{"compound": "Sc2InAlN4", "space_group": "Pmmm, #47", "method": "r²SCAN0", "computed E_gap [eV]": 3.03}
{"compound": "Ni3Ag3Sn2", "space_group": "Pm, #6", "method": "PET-OMat-S (machine-learned potential)", "polycrystalline shear modulus in the Voigt-Reuss-Hill approximation [GPa]": 28.63, "Hill Young's modulus EH [GPa]": 78.35}
{"compound": "wurtzite InN", "space_group": "P63mc", "method": "PBE0", "computed E_gap [eV]": 1.12, "experiment": "band gap 0.7 eV (approximate)"}
{"compound": "GaTe", "system": "2D sheet", "method": "PBE0@PBE", "EA [eV]": 3.33}
{"compound": "MgHgSe2", "space_group": "R3m", "system": "-1% biaxial strain in the (10-10) plane", "method": "PET-OMat-S (machine-learned potential)", "E_strained − E_unstrained [meV atom⁻¹]": 1.081, "mean in-plane normal stress in the tension-positive convention [GPa]": -0.615}
{"compound": "HfVO4", "space_group": "P4/mmm, #123", "method": "HSE", "net magnetic moment μ [μB per atom]": 0.17}
{"compound": "MoCrS4", "space_group": "P-6m2, #187", "system": "+2.4% (0001) biaxial strain", "method": "LDA", "min. optical phonon freq. at Γ (imag. as negative) [1/cm]": 37.25}
{"compound": "Mg10TlCd", "space_group": "C2, #5", "method": "PET-MAD-S 1.6 (machine-learned potential)", "min. optical phonon freq. at Γ (imag. as negative) [1/cm]": 50.69}
{"compound": "GeO2", "space_group": "P4_32_12, #96", "method": "PBE+D3(BJ)", "computed E_gap [eV]": 3.13, "experiment": "GeO2 (rutile, P42/mnm): band gap 4.68 eV (10 K, optical absorption)"}
{"compound": "ScB2N3", "space_group": "P6_3/mmc, #194", "system": "in the AlB2N3 lattice", "method": "optB88-vdW", "DOS near EF (about ±0.4 eV) [states/eV per atom]": 0.220}
{"compound": "Ti3CrMo2N6", "space_group": "P-6, #174", "method": "AM05", "average volume per atom [Å3/atom]": 9.9}
{"compound": "MgZnGa4O8", "space_group": "F-43m", "system": "+2.4% biaxial strain in the (110) plane", "method": "HSE06@PBE", "computed E_gap [eV]": 3.89, "experiment": "unstrained MgZnGa4O8 (alloy, Fd-3m): band gap 4.75 eV (optical absorption)"}